DFT results

VW4Cr (P4/mmm) by r2SCAN meta-GGA => volume-specific absorption cross-section σ_abs/V of a small sphere in H₂O (400–700 nm) 10 μm²/μm³, volume-specific absorption cross-section σ_abs/V of a small sphere in H₂O (700–1350 nm) 4.0 μm²/μm³
orthorhombic barium disilicide (Pnma) by r2SCAN meta-GGA => hydrostatic pressure coefficient of the energy gap -64.0 meV/GPa, calculated band gap volume deformation potential 2.16 eV, calculated direct band gap deformation potential ∂E_g,dir/∂ln V 1.87 eV, bulk modulus B 33.7 GPa; vs experiment: bulk modulus 27.94 GPa (powder, high-pressure X-ray diffraction)